When AgAlOSe (No. 25) (2 GPa) is calculated with PBE+D3(BJ), the volume is 20.6 Å³ per atom.
In experiments on Li3VO4 (Pmn21), the volume is 10.65 Å³/atom (diffraction). We ran MACE-MPA-0 (machine-learned potential) on β-Li3VO4 and found that its volume is 11.2 Å³ per atom.
We ran GGA-PBEsol on ZrPtNi2Si4 (No. 6) and found that its volume is 14.0 Å³ per atom.
In experiments on BaS3 (P21212), the volume is 24.16 Å³/atom (diffraction). We ran GGA-PBEsol on BaS3 (No. 113) and found that its volume is 24.0 Å³ per atom.
In experiments on unstrained SrAgAs (P63/mmc), the volume is 24.55 Å³/atom (diffraction). We ran LDA on SrAgAs (No. 194) (+1.2% uniaxial deformation along [1-100]) and found that its volume is 23.3 Å³ per atom.
When Hf4PdCd (No. 12) (-3% uniaxial deformation along [010]) is calculated with SevenNet-l3i5 (machine-learned potential), the volume is 20.7 Å³ per atom.
Measurements on PtSi (Pnma) find a volume of 14.95 Å³/atom (diffraction). We ran GGA-PBEsol on PtSi (No. 198) and found that its volume is 14.7 Å³ per atom.
When AlB3N4 (P3m1) (+2% biaxial strain in the (11-20) plane) is calculated with GFN1-xTB (tight binding), the volume is 7.5 Å³ per atom.